Calculated properties

We ran AM05 on BiS2 (space group C2/c) and found that its theoretical smallest direct gap is 0.643 eV.
When CuInSiSe₄ (space group No. 82) is calculated with AM05, the ΔHf is -0.40 eV per atom.
When HfZrS₃Se (space group No. 6) (uniaxial strain ε = +2% along [001]) is calculated with LDA, the average volume per atom is 21.8 Å3/atom.
We ran GFN1-xTB (tight binding) on 2H-WSe₂ (uniaxial strain ε = -3% along [0001]) and found that its average volume per atom is 18.4 Å3/atom. Experiment gives unstrained WSe2 (P63/mmc) a volume of 20.15 Å³/atom (diffraction).